Simulation summary

PBE+D3(BJ) run on zirconium diselenide (P-3m1), uniaxially strained by -1.5% along [11-20] (remark: without LO-TO splitting) finished: highest zone-center phonon = 253 cm-1
PET-OMat-S (machine-learned potential) run on GaAl2P3 (Imm2) (remark: without LO-TO splitting) finished: highest zone-center phonon = 431 cm-1
RPBE run on Co2PtNi (P4/mmm) (remark: without LO-TO splitting) finished: highest zone-center phonon = 245 cm-1
PET-OMat-S (machine-learned potential) run on ordered Si0.5Ge0.5 (P-3m1), -4.5% [0001] uniaxial strain, lateral dimensions fixed (remark: without LO-TO splitting) finished: highest zone-center phonon = 501 cm-1 [expt.: Si0.5Ge0.5 (diamond-type random alloy, Fd-3m): highest zone-centre phonon = 490 cm⁻¹ (film, 300 K, Raman scattering)]
PBEsol run on AlPO4 (I-4), -1.2% uniaxial strain along [110] (remark: without LO-TO splitting) finished: highest zone-center phonon = 1091 cm-1
PBEsol run on Al3PAs2 (P3m1), (0001) in-plane biaxial strain of +2.4%, no out-of-plane cell relaxation (remark: without LO-TO splitting) finished: highest zone-center phonon = 410 cm-1
MACE-MPA-0 (machine-learned potential) run on Zn3SeTe2 (I-4m2) (remark: without LO-TO splitting) finished: highest zone-center phonon = 194 cm-1
SCAN run on wurtzite AlAs (P63mc), +3% biaxial strain in the (0001) plane (remark: without LO-TO splitting) finished: highest zone-center phonon = 353 cm-1 [expt.: unstrained AlAs (zinc blende, F-43m): highest zone-centre phonon = 363 cm⁻¹ (Raman)]